Computed values

Pt6ZnSn in P4/mmm; PBE; cell volume per atom 15.9 Å³/atom
SnGe2Se3 in P-3m1; PBE; cell volume per atom 24.2 Å³/atom
Cu2Pt3 in P-3m1; PBE; cell volume per atom 15.3 Å³/atom
PbSi9 in I-4m2; PW91; cell volume per atom 22.5 Å³/atom
Ga2AlPAs2 in Imm2, +2.4% uniaxial strain along [001]; GFN1-xTB (tight binding); cell volume per atom 22.9 Å³/atom
Pb3ZrTi2O9 in Pmm2, under uniaxial strain of -0.75% in the [100] direction; MACE-MPA-0 (machine-learned potential) (remark: doubtful: it relaxed to a cell whose proportions differ from the given one's by over 8%); cell volume per atom 14.8 Å³/atom
Al2GaPAs2 in Imm2; PBE+D3(BJ); cell volume per atom 21.9 Å³/atom
AlB2N3 in C2/m; r2SCAN+rVV10; cell volume per atom 10.3 Å³/atom
Fe in I4/mmm; PBEsol; cell volume per atom 10.2 Å³/atom [expt.: Fe (Im-3m): volume 11.76 Å³/atom (298 K, diffraction)]
MgCu2VO4 in P-6m2, -1% biaxial strain in the (0001) plane; PBE; cell volume per atom 11.6 Å³/atom
fluorite ThO2; LDA; cell volume per atom 14.1 Å³/atom [expt.: volume 14.57 Å³/atom (diffraction)]
alpha-CsCl in Pm-3m, +1.5% biaxial strain in the (001) plane; LAK; cell volume per atom 36.1 Å³/atom [expt.: unstrained CsCl (Pm-3m): volume 34.84 Å³/atom (diffraction)]
trigonal Te in P3221; r2SCAN+rVV10; cell volume per atom 34.3 Å³/atom [expt.: volume 33.99 Å³/atom (diffraction)]
BSbO4 in P6422; PBE; cell volume per atom 14.9 Å³/atom
marcasite-type RuSb2, +0.75% (100) biaxial strain; PBEsol; cell volume per atom 21.2 Å³/atom [expt.: unstrained RuSb2 (Pnnm): volume 21.05 Å³/atom (diffraction)]
TiSi5C6 in P31m; PET-OMat-S (machine-learned potential); cell volume per atom 10.9 Å³/atom